DFT results

B19 PdTi (Pmma, No. 51) by DFT-r2SCAN -> V/N 15.5 A^3/atom [expt.: PdTi (Pm-3m): volume 16.08 Å³/atom (diffraction)]
NiSi (Pmmn) by isotropic Eliashberg theory in PBEsol -> isotropic Migdal–Eliashberg critical temperature 0.0 K
Mg2Pt5Zn3 (Cmmm, No. 65) by phonons alone in r2SCAN, at 300 K -> electronic mean free path ℓ at T = 300 K calculated with r²SCAN 31.1 nm
F2OPbSn (C2/m, No. 12) by DFT-HSE06 -> calculated bandgap 3.05 eV
TiH2Se4 (P21) by r2SCAN+D4 -> formation enthalpy -0.52 eV atom⁻¹
IrKTe2 (P-3m1, No. 164) by DFT-r2SCAN -> formation enthalpy -0.66 eV atom⁻¹
CMo2Si3Ti3 (C2221, No. 20) by DFT-r2SCAN -> magnetic moment 0.00 μB per atom
IO2Ta (Cm, No. 8) by r2SCAN+rVV10 -> lowest optic-mode frequency ω_opt,min 3 cm⁻¹, maximum phonon frequency ω_max at Γ (with NAC) 800 cm⁻¹
Cs2GeO3 (Cmce, No. 64) by r2SCAN+rVV10 -> mass per unit volume 5.08 g/cc, energy relative to the most stable decomposition products 10 meV atom⁻¹, crystal binding energy relative to isolated atoms 4.30 eV atom⁻¹
alpha-Li7N4V by DFT-r2SCAN -> V/N 9.1 A^3/atom [expt.: volume 9.29 Å³/atom (diffraction)]
AcO3Sc (R-3c, No. 167) by r2SCAN with independent particles and HSE06's gap, at 589 nm -> index of refraction n for 589 nm light 2.08
Be2Na2O3 (C2/m, No. 12) by DFT-r2SCAN -> mass per unit volume 2.79 g/cc, energy relative to the most stable decomposition products 17 meV atom⁻¹, crystal binding energy relative to isolated atoms 4.93 eV atom⁻¹
Cl3Y2 (C2/m, No. 12) by r2SCAN+rVV10 -> formation enthalpy -2.24 eV atom⁻¹
B3CNb3 (Cmcm, No. 63) by PBEsol, at 300 K with vibrations -> finite-temperature volume V at 300 K (DFT-PBEsol, vibrations included) 10.39 A^3/atom [expt.: volume 10.47 Å³/atom (diffraction)]
Li2Sb (Cmcm, No. 63) by r2SCAN+rVV10 -> calculated bandgap 0.00 eV
Na3AsS3 (P213) by DFT-r2SCAN -> mass per unit volume 2.57 g/cc, energy relative to the most stable decomposition products -56 meV atom⁻¹, crystal binding energy relative to isolated atoms 3.16 eV atom⁻¹ [expt.: density 2.47 g/cm³]